We ran r²SCAN on Pt5AgAs [P4/mmm] and found that its volume per atom is 16 A^3/atom.
When gamma-GeTe [Pnma] is calculated with HSEsol, the volume per atom is 26 A^3/atom. As measured, GeTe (Fm-3m) has a volume of 26.81 Å³/atom (diffraction).
When chalcopyrite-type CuPN₂ is calculated with r²SCAN, the volume per atom is 10 A^3/atom.
We ran r²SCAN+U+rVV10 on FeNbCl6 [P-1] and found that its volume per atom is 22 A^3/atom.